First-principles data

r2SCAN run on ZrNbMo2N4 in #25 finished: density of states N(E) averaged over approximately E_F ± 0.2 eV = 0.264 states/eV per atom
HSE06+D3 run on P in #166, under 2 GPa finished: theoretical bandgap = 2.38 eV [experimental value: P (orthorhombic layered black phosphorus, Cmce) at ambient pressure: band gap = 0.3 eV (electrical measurements)]
r2SCAN run on KMgCuS2 in #13, applied [001]–[010] shear of +3% finished: theoretical direct gap E_g,dir = 2.794 eV
MACE-MPA-0 (machine-learned potential) run on Sr3Ti2GeO9 in #164 finished: elastic stiffness constant C44 = 103.9 GPa, polycrystalline Poisson's ratio ν (Hill average) = 0.233, longitudinal wave speed c_L in a polycrystal = 7.672 km s⁻¹, polycrystalline shear wave velocity = 4.526 km s⁻¹, Debye temperature (elastic) = 653.5 K
r2SCAN run on CsScSe2 in #160 finished: effective mass of electrons = 0.66 m_e
rSCAN run on rutile-type RuO2, ε_biax = +3% in the (110) plane finished: density of states N(E) averaged over approximately E_F ± 0.2 eV = 0.547 states/eV per atom
r2SCAN run on Sr2CdO3 in #164 finished: lattice parameter along the a axis = 3.574 angstrom, c-axis length = 8.516 angstrom, crystal density = 5.917 g cm⁻³, mean distance to the closest neighbouring atom = 2.485 angstrom
HSE12 run on stannite Cu2CdSnSe4 finished: theoretical direct gap E_g,dir = 0.949 eV [experimental value: band gap = 0.94 eV (stannite, 300 K, direct, average or recommended value)]
EAM (force field) run on Ti8Mo2NiPt in #139, ε_biax = -1.5% in the (100) plane finished: volume = 16.2 Å^3/atom
vdW-DF2 run on NaAuC2 in #12 finished: volume = 19.3 Å^3/atom
PBEsol run on HgZn2CdSSe3 in #8, ε_biax = -0.75% in the (001) plane finished: lowest optical phonon frequency at Γ (imaginary shown as negative) = 24.93 cm^-1
PBEsol run on Ta6CuSn in #200 (remark: without LO-TO splitting) finished: ω_max(Γ) = 220 cm^-1
AK13 run on Cs4Au2SbAs in #38 finished: average high-frequency dielectric constant = 5.321, zero-frequency electronic refractive index (directional average) = 2.307
r²SCAN+rVV10 run on Sc6InBi2S3 in #12 finished: volume = 21.2 Å^3/atom
PBEsol run on AlNi3Pt4 in #139 finished: formation enthalpy = -0.38 eV atom⁻¹
PBEsol run on B2 PdCu in Pm-3m finished: Fermi-surface average of v_F = 2.927 10⁵ m/s, G_H = 53.14 GPa, polycrystalline Young's modulus (Hill) = 145.6 GPa, elastic stiffness constant C11 = 210.3 GPa, elastic stiffness constant C12 = 174.8 GPa, elastic stiffness constant C44 = 106.3 GPa
PET-OMat-S (machine-learned potential) run on B-V2O5, +4.5% biaxial strain parallel to (010), zero out-of-plane strain finished: strain energy = 35.86 meV/atom, half-trace of the in-plane stress tensor (compression negative) = 10.63 GPa
SOGGA11-X run on AgGa3P2Se2 in P-4m2 finished: theoretical direct gap E_g,dir = 3.483 eV
LAK run on Pb5S3Te2 in I-4m2 (remark: doubtful: it includes the strain energy of another functional's geometry) finished: formation enthalpy = -0.46 eV atom⁻¹
AK13 run on Ca4AsTe2Cl in #139 finished: theoretical bandgap = 2.58 eV
HSE06 run on TaIrRhAl in #160 finished: formation enthalpy = -0.85 eV atom⁻¹
r2SCAN run on MgP in #187 finished: volume = 18.6 Å^3/atom
HSE06 run on MnInSn in I4mm (remark: doubtful: the cell is unstable against strain in DFT) finished: elastic stiffness constant C11 = 81.14 GPa, elastic stiffness constant C12 = 29.00 GPa, elastic stiffness constant C13 = 39.89 GPa, elastic stiffness constant C33 = 58.73 GPa, elastic stiffness constant C44 = -105.0 GPa
LDA run on Hf2InC MAX phase in #194, under 12 GPa finished: volume = 15.7 Å^3/atom